TiSiGe in Pm, monoclinic by GGA-PBEsol → G_VRH 99.05 GPa, E_Hill 237.1 GPa, E_mix (ref. TiSi2 and TiGe2, both Cmcm) 22.37 meV/atom, Poisson's ratio (Hill) 0.197, speed of sound (longitudinal, polycrystalline) 6.872 km/s, polycrystalline transverse sound velocity 4.221 km/s
CsYZnTe3 in Cmcm, orthorhombic, substitutional Bi impurity at the Te site (Bi_Te) (6-fold site), 1 in 18 by r²SCAN → lattice constant a 4.366 Å, lattice parameter b 17.25 Å, length of lattice vector c 11.75 Å, mean shortest interatomic distance from the doping site 2.689 Å, atomic volume change ΔΩ/Ω_0 -0.217 %
Ti3Pt4Si4 in C2/m, monoclinic, neutral Si vacancy (V_Si) (next to 2 Pt, 1 Si and 6 Ti), 33-atom cell, from the pure elements by PET-OMAD-S (machine-learned potential) → E_f 2.65 eV
A15 Mo3Sn, substitutional Si impurity at the Sn site (Si_Sn), 1 in 8 by mBEEF → electronic density of states near the Fermi level (within about 0.4 eV) 0.548 states/eV per atom
Pd6TeSe7 in Cm by HSE06+D3(BJ) → electronic density of states near the Fermi level (within about 0.4 eV) 0.333 states/eV per atom
MnPt2Se6, As substituting for Se (next to 1 Mn and 2 Pt) in a sheet, 1 in 18 by r²SCAN+rVV10 (remark: doubtful: the moment doesn't fit the electron count, so bands are partly filled on this k-mesh) → net spin magnetization integrated over the cell 8.5 μ_B, highest spin moment of any atom 3.407 μ_B
AgHg2BSe4 in I-4, Au substituting for Ag, 1 in 4 by HSE (remark: doubtful: it includes the strain energy of another functional's geometry) → substitution energy 0.60 eV
TiNiAl5 in Cm, monoclinic by GGA-PBEsol → lattice constant a 4.898 Å, lattice parameter b 2.806 Å, length of lattice vector c 15.55 Å, crystallographic density D_x 3.773 g/cm3, ⟨d_NN⟩ 2.672 Å, average distance d_avg from Ni to the 12 nearest atoms 2.669 Å
Ba3OS2 in P-3m1, trigonal, neutral interstitial S (S_i), 24-atom cell by HSE → calculated largest eigenvalue gap in the neighborhood of the Fermi level 3.083 eV, calculated ε(lowest unoccupied) − ε(highest occupied) 3.083 eV
Mg4Pd5Au(110) in P4/mmm, tetragonal, 9.1 Å film by GGA-PBEsol (remark: doubtful) → electronic density of states near the Fermi level (within about 0.2 eV) 0.356 states/eV per atom
Al2SnO5 in Cmcm, Sb substituting for Sn, 1 in 6 by GGA-PBEsol (remark: doubtful: the moment doesn't fit the electron count, so bands are partly filled on this k-mesh) → net spin magnetization integrated over the cell 0.889 μ_B, highest spin moment of any atom 0.152 μ_B
CoZnSn(010) in Ama2, orthorhombic, 8.1 Å film by HSE (remark: doubtful: it includes the strain energy of another functional's geometry) → surface formation energy 0.20 J/m^2
Mn3CuIn4 in I4/mmm, tetragonal by SevenNet-0 (machine-learned potential) (remark: not the ground state) → enthalpy of formation 0.18 eV per atom
GeS2 in Fdd2, orthorhombic by HSE (remark: doubtful: it relaxed to a cell whose proportions differ from the given one's by over 8%) → V/N 28.8 Å3/atom [lab value: volume 24.82 Å³/atom (diffraction)]
BaTl2S2 in R-3m, rhombohedral, substitutional Cd impurity at the Tl site (Cd_Tl), 1 in 14 by B1WC (remark: doubtful) → calculated largest eigenvalue gap in the neighborhood of the Fermi level 0.839 eV
Ba2PtPdGa6 in R-3m by HSE (remark: doubtful: it includes the strain energy of another functional's geometry) → enthalpy of formation -0.65 eV per atom
TlInCl6 in C2 by HSE06+D3 → G_VRH 5.51 GPa, E_Hill 13.73 GPa, E_mix (ref. InCl3 and TlCl3, both C2/m) 0.553 meV/atom, Poisson's ratio (Hill) 0.247
TaNbMo2 in P4/mmm, tetragonal by GGA-PBEsol → incompressibility 240 GPa
Hf2SSe3 in P21/m, monoclinic, nanosheet, 1 layer by HSE06+D3(BJ) (remark: doubtful: it includes the strain energy of another functional's geometry) → enthalpy of formation -1.46 eV per atom
Sc5GeS5 in C2/m, monoclinic by SG4 → electronic density of states near the Fermi level (within about 0.4 eV) 0.223 states/eV per atom
Ti2Co3Al3 in P4mm, Si substituting for Al (12-fold site), 1 in 12 by r²SCAN → lattice constant a 3.760 Å, length of lattice vector c 7.378 Å, average distance from the dopant site to its 12 nearest neighbors 2.723 Å, atomic volume change ΔΩ/Ω_0 -0.678 %
PdAu2Cu4Sn5 in P3m1, neutral Pd-on-Sn antisite (site 5 of 5), 36-atom cell by r²SCAN → electronic density of states near the Fermi level (within about 0.4 eV) 0.391 states/eV per atom
CeCuOS(100) in P4/nmm, tetragonal, 3.8 Å film by HSE → calculated E_g 1.92 eV
VRu3 in P63/mmc, hexagonal by mBEEF → electronic density of states near the Fermi level (within about 0.2 eV) 1.348 states/eV per atom
Zr4ZnO2 in P21/m, monoclinic, neutral Zr-on-Zn antisite defect (Zr_Zn), 28-atom cell by r²SCAN → average displacement of first-nearest-neighbor atoms away from the defect site 0.038 Å, largest displacement magnitude among host-lattice atoms 0.191 Å
high-pressure clinoenstatite (MgSiO3) in C2/c, Fe substituting for Si, 12.5% Fe by r²SCAN+rVV10 (remark: doubtful) → calculated largest eigenvalue gap in the neighborhood of the Fermi level 2.121 eV [lab value: undoped MgSiO3 (enstatite, Pbca): band gap 8.8 eV (300 K, normal-incidence specular reflectance)]
HfTi4S4Se6 in P3m1, trigonal, substitutional Sb impurity at the Ti site (Sb_Ti) (site 2 of 4), 25% Sb by LDA → electronic density of states near the Fermi level (within about 0.4 eV) 0.403 states/eV per atom
SrCaAuSi3 in Fmmm by r²SCAN → lattice constant a 8.293 Å, lattice parameter b 9.061 Å, length of lattice vector c 14.34 Å
CdHgSSe in Cm, neutral Se vacancy (next to 1 Cd and 3 Hg), 32-atom cell, from the pure elements by SevenNet-l3i5+D3(BJ) (machine-learned potential) → E_f 1.55 eV
Cd2SnBr6 in C2/m, Hg substituting for Cd, 1 in 8 by HSE06+D3(BJ) → calculated largest eigenvalue gap in the neighborhood of the Fermi level 2.474 eV, calculated ε(lowest unoccupied) − ε(highest occupied) 2.474 eV
TlFeBr3(001) in Pnma, orthorhombic, 7.5 Å film by PBEsol+DMFT → largest paramagnetic-state d-shell local moment at long times 3.883 μ_B, largest instantaneous d-shell magnetic moment 3.899 μ_B
Zr2TiGaC in Cmcm, orthorhombic by HISS → calculated E_g 0.00 eV